Simulation summary

Formula; Space group; System; experimental value; Functional; Remark; Result
Ca2InLaSi; I4mm; -; -; PET-MAD-S 1.6 (machine-learned potential); -; "isotropic shear modulus μ (Hill approximation) 22.81 GPa; Young's modulus (Voigt–Reuss–Hill average) 59.39 GPa; elastic constant C11 67.62 GPa; elastic constant C12 41.88 GPa; elastic constant C13 32.39 GPa; elastic constant C33 105.9 GPa"
wurtz-stannite Cu2MgS4Si; -; +1.5% biaxial strain in the (100) plane; -; GLLB-SC; -; hole effective mass mh* harmonically averaged over directions 0.913 m_e
AuN2Nb; R-3m; -; -; HSE; -; "crystal density 9.969 g/cm³; ⟨dNN⟩ 2.061 Å; unit-cell edge length a 3.145 Å; cell length c 18.54 Å; average of the 2 shortest interatomic distances from the Au site 2.051 Å"
TiW3S7Te; P3m1; -; -; optB86b-vdW; -; calculated band-gap energy 0.0 eV
CrPt3Se8; C2/m; -; -; optB88-vdW; doubtful: it includes the strain energy of another functional's geometry; ΔEf -0.3 eV per atom
BaS3Sn; Pm-3m; at 12 GPa; -; vdW-DF-cx; -; bulk modulus K 110 GPa
Co3Ni3Ru; R3m; +1.5% biaxial strain in the (0001) plane; -; r²SCAN; -; "spin polarisation of the electronic states near the Fermi level -56.33 %; largest on-site spin moment 2.024 μB; E_strain 6.644 meV/atom; mean in-plane stress (negative in compression) 6.193 GPa"
HgZrF6; P-31c; -; -; HSE06+BSE; -; "electron–hole binding energy of the lowest direct excitonic state 2.052 eV; energy of the lowest optically active exciton 3.803 eV; refractive index at 589 nm including excitonic effects 1.675"
Cu2MgZn6; C2/m; on the lattice of MgAu2Zn6; -; HSE; -; calculated band-gap energy 0.0 eV
AsGa2In2N2Sb; C2; -; -; DFT-LDA; -; density of states within about 0.2 eV of the Fermi energy 0.083 states/eV per atom
AlFe2GaNi12; I4/mmm; -; -; GGA-PBEsol; -; "unit-cell edge length a 4.966 Å; cell length c 13.98 Å; crystal density 8.792 g/cm³; ⟨dNN⟩ 2.454 Å"
fcc argon; -; at 8 GPa; -; r2SCAN+D3(BJ); doubtful; hole effective mass mh* harmonically averaged over directions 1.339 m_e
CaCd2P2; P-3m1; +2% biaxial strain in the (0001) plane, other dimensions held; -; GGA-PBEsol; doubtful; "average electronic part of the relative permittivity 12.67; polarization-averaged long-wavelength refractive index 3.559"
C24H18NPS; P-1; at 2 GPa; C24H18NPS (P-1) at ambient pressure: volume = 10.67 Å³/atom (293 K, diffraction); r2SCAN+D3(BJ); -; volume per atom 9 A^3/atom
L12 Ag3In; -; -; -; SCAN; -; "density of states within about 0.2 eV of the Fermi energy 0.286 states/eV per atom; average Fermi velocity 13.04 10⁵ m/s"
Cu4MnSi2S7; C2; -; -; TASK; -; calculated band-gap energy 2.0 eV
Al2LaPd2; P4/nmm; +0.5% biaxial strain in the (001) plane; -; HSE; -; calculated band-gap energy 0.0 eV
Ru2CoPt4Cu; P4/mmm; -; -; GGA-PBEsol; without LO-TO splitting; maximum zone-center phonon frequency (no LO-TO splitting) 236 1/cm
HgSnBi2; P4/mmm; -; -; RPA@r2SCAN; -; total energy with respect to the Fm-3m-ordered phase 4.805 meV/atom
Mg4O7Zn3; R-3m; -3% biaxial strain in the (0001) plane; -; GGA-PBEsol; -; volume per atom 9 A^3/atom
Ir2TaW3; Cmmm; -; -; r²SCAN; -; ΔEf -0.2 eV per atom
Au3Nb2; I4/mmm; -; -; PET-MAD-S 1.6 (machine-learned potential); -; "elastic constant C44 67.67 GPa; Poisson's ratio νH in the Hill approximation 0.334; polycrystalline P-wave velocity 3.939 km/s; S-wave velocity of the polycrystalline material 1.968 km/s; θD^el 253.1 K"
Al2C2Cr3Mo; P3m1; -; -; r²SCAN; -; "elastic constant C33 376.7 GPa; elastic constant C44 148.7 GPa; Poisson's ratio νH in the Hill approximation 0.217; polycrystalline P-wave velocity 8.153 km/s; S-wave velocity of the polycrystalline material 4.902 km/s; θD^el 715.0 K"
CdScRhPt; F-43m; -; -; WC; -; ΔEf -0.7 eV per atom
Ni3In2Bi; P6/mmm; +1.5% biaxial strain in the (0001) plane; -; MACE-MPA-0 (machine-learned potential); -; volume per atom 18 A^3/atom
AlMg4Pt3; P4/mmm; -; -; r²SCAN; -; density of states within about 0.2 eV of the Fermi energy 0.298 states/eV per atom
Fe6GaTa; P4/mmm; -; -; SCAN+rVV10; doubtful: it includes the strain energy of another functional's geometry; ΔEf -0.1 eV per atom
C4Si3Ta; Amm2; at 3 GPa; -; GGA-PBEsol; -; density of states within about 0.2 eV of the Fermi energy 0.265 states/eV per atom
triclinic bismuth niobate; -; -; volume = 13.55 Å³/atom (diffraction); GGA-PBEsol; -; volume per atom 13 A^3/atom
ordered In0.5Al0.5Cl3; C2; +1.5% uniaxial strain along [100]; -; DD-PBE0; -; "lowest photon energy hν with α ≥ 10 μm⁻¹ 6.867 eV; reflectivity at 589 nm 7.238 %; optical constant n at 589 nm 1.736; extinction coefficient at 589 nm 0.000; optical constant n at 193 nm 2.039; extinction coefficient at 193 nm 0.000"
InMo3O9; P6mm; -; -; PET-OMat-S (machine-learned potential); -; volume per atom 15 A^3/atom
Cd2MgS4Zn; P-42m; -; -; HSEsol; -; calculated band-gap energy 2.8 eV